Q: What does DFT-r2SCAN give for CrCo6Be5 in Cmmm?
A: The atomic volume is 8.9 Å3/atom.

Task: estimate the r2SCAN+U result for CrLiSiO4 in P4122.
Answer: atomic volume 8.9 Å3/atom

Task: estimate the DFT-r2SCAN result for ReW5Si12 in Cmmm.
Answer: atomic volume 13.3 Å3/atom

Task: estimate the DFT-r2SCAN result for SnPd3GeSb in Pnma.
Answer: atomic volume 18.9 Å3/atom

Task: estimate the DFT-r2SCAN result for AlMgCaPN4 in P31.
Answer: atomic volume 11.4 Å3/atom

Q: What does r2SCAN+rVV10 give for Bi3SrBa6RbTe3 in R3?
A: The atomic volume is 41.3 Å3/atom.

Task: estimate the r2SCAN+U result for MnMg9O10 in Cmmm.
Answer: atomic volume 9.5 Å3/atom

Q: What does r2SCAN+rVV10 give for ZrSi2 in P6222?
A: The atomic volume is 16.5 Å3/atom.
Measurements on ZrSi2 (Cmcm) find a volume of 16.71 Å³/atom (diffraction).